Computed values

## Li15Mn7SbO24 (C2, monoclinic)
r²SCAN+U results
mass density: 4.09 g/cm3

## KPdCrF6 (R-3m, rhombohedral), transition: Néel
PBE force theorem, Monte Carlo results
force-theorem Neel temperature: 437 K

## Li4WO5 (P-1)
r²SCANh results
calculated E_g^dir: 4.92 eV
calculated band gap including spin-orbit coupling: 4.82 eV
mass density: 5.51 g/cm3
E_compound − E_competing phases: -48 meV/atom
lab value: band gap 4.12 eV (powder, UV-Vis diffuse reflectance), optical gap 4.12 eV (powder, absorption onset in UV-Vis diffuse reflectance)

## Fr4SnPo2Se (C2/c, monoclinic)
HSE06 results
calculated bandgap energy: 2.04 eV

## LaY3S6 (P21/m, monoclinic)
r2SCAN results
enthalpy of formation: -2.45 eV atom⁻¹

## Rb2Np3O10 (I4/mmm, tetragonal)
r2SCAN results
average volume per atom: 15.3 Å³ per atom

## Be2Al2O5 (Cmc21, orthorhombic)
r2SCAN results
enthalpy of formation: -3.01 eV atom⁻¹

## HgAsP (R3, rhombohedral)
HSE06 results
calculated E_g^dir: 1.52 eV
calculated band gap including spin-orbit coupling: 1.09 eV

## Li2Pd2Sn (R-3m, rhombohedral)
r2SCAN results
net spin moment: 0.00 μ_B/atom

## BaSiSe3 (C2/m)
HSE06 results
calculated E_g^dir: 3.15 eV

## ordered AgTe2I0.5Br0.5 (P1, triclinic)
r²SCAN+rVV10 results
calculated bandgap energy: 1.21 eV

## YbLuMgSi2 (Cmmm, orthorhombic)
r2SCAN results
mass density: 6.82 g/cm3
E_coh: 4.14 eV atom⁻¹
DOS at the Fermi level: 1.018 per eV per atom